DFT results

formula; symmetry; case; experiment; method; remark; result
tungsten telluride WTe2; -; atomically thin sheet; -; LDA; -; "lattice constant a 3.477 Å; mean NN distance 2.702 Å; vertical height h between the lowest and highest atoms 3.615 Å"
yttrium scandium aluminum nitride Y2Sc2AlN5; I4/mmm, #139; -; -; PBE; -; "lattice constant a 3.322 Å; unit-cell parameter c 22.64 Å; theoretical density 4.847 g/cc; mean NN distance 2.149 Å"
indium copper oxide InCu7O4; P2/m, #10; 8 GPa; -; PBEsol; doubtful; "lattice constant a 3.745 Å; lattice parameter b 5.542 Å; unit-cell parameter c 7.236 Å; theoretical density 7.061 g/cc; mean NN distance 1.877 Å; minimum first-shell distance around O 1.827 Å"
magnesium vanadium germanide MgV4Ge11; P4mm, #99; -; -; PBE; -; "lattice constant a 4.302 Å; unit-cell parameter c 14.86 Å"
GeSc2SeTe3; Imm2; -1.5% uniaxial strain along [001]; -; PBEsol; -; "lattice constant a 5.707 Å; lattice parameter b 5.730 Å; unit-cell parameter c 11.28 Å; theoretical density 5.619 g/cc; mean NN distance 2.771 Å; minimum first-shell distance around Se 2.660 Å"
PtGeSb2Te5; P3m1, #156; (0001) plane strained biaxially by -1.5%; -; rev-vdW-DF2; -; "lattice constant a 4.098 Å; unit-cell parameter c 17.27 Å; theoretical density 7.599 g/cc; mean NN distance 2.891 Å; minimum first-shell distance around Pt 2.753 Å; longest Pt–neighbour distance in the first coordination sphere 2.757 Å"
Sn3SiC4; P-43m, #215; -; -; LDA; -; "lattice constant a 4.822 Å; theoretical density 6.402 g/cc; mean NN distance 2.003 Å; minimum first-shell distance around Sn 2.152 Å; longest Sn–neighbour distance in the first coordination sphere 2.152 Å"
tantalum tungsten nitride TaW2N3; R32, #155; (0001) plane strained biaxially by +3%; -; r²SCAN; -; "lattice constant a 5.158 Å; unit-cell parameter c 8.478 Å; theoretical density 15.06 g/cc; mean NN distance 2.222 Å; minimum first-shell distance around N 2.221 Å; longest N–neighbour distance in the first coordination sphere 2.231 Å"
zinc chromium manganese oxide ZnCrMnO4; C2/c, #15; -; -; PBE+U; -; "lattice constant a 8.296 Å; lattice parameter b 8.446 Å; unit-cell parameter c 6.022 Å; β (conventional cell) 133.0 °"
cesium sodium copper telluride CsNa2CuTe2; P4mm, #99; -; -; PBEsol; -; "lattice constant a 5.281 Å; unit-cell parameter c 7.669 Å; theoretical density 3.863 g/cc; mean NN distance 2.873 Å"
PbSnSSe; Pmm2, #25; -; -; PBE; -; "lattice constant a 4.245 Å; lattice parameter b 6.041 Å; unit-cell parameter c 4.405 Å; theoretical density 6.424 g/cc; mean NN distance 2.894 Å"
CdZrCSe; P3m1; +1% uniaxial strain along [0001]; -; PBE; -; "lattice constant a 4.017 Å; unit-cell parameter c 6.656 Å; theoretical density 5.258 g/cc; mean NN distance 2.230 Å; minimum first-shell distance around Cd 2.344 Å; longest Cd–neighbour distance in the first coordination sphere 2.344 Å"
pyrochlore Cd2Sb2O7; -; -; a = 10.257 Å (powder, X-ray diffraction); PBE; -; "lattice constant a 10.45 Å; theoretical density 6.754 g/cc; mean NN distance 2.074 Å"
trigonal Te; -; (0001) plane strained biaxially by -2%; "unstrained Te (hexagonal, P3121): a = 4.457, c = 5.927 Å; unstrained Te (hexagonal-rhombohedral, P3121): density = 6.25 g/cm³"; PBE+D3(BJ); -; "lattice constant a 4.216 Å; unit-cell parameter c 6.043 Å; theoretical density 6.834 g/cc; lattice strain perpendicular to the (0001) planes 1.546 %"
barium manganese tin oxide Ba2MnSnO6; P-3m1, #164; +1% uniaxial strain parallel to [0001]; -; PBE; -; "lattice constant a 5.891 Å; unit-cell parameter c 5.326 Å; theoretical density 5.647 g/cc; mean NN distance 2.140 Å; minimum first-shell distance around Sn 2.112 Å; longest Sn–neighbour distance in the first coordination sphere 2.112 Å"
tantalum indium sulfide TaInS2; P-6m2, #187; +1.5% uniaxial strain parallel to [1-100]; -; PBEsol; -; "lattice constant a 3.308 Å; unit-cell parameter c 8.693 Å; theoretical density 7.322 g/cc; mean NN distance 2.537 Å; minimum first-shell distance around In 2.793 Å; longest In–neighbour distance in the first coordination sphere 2.793 Å"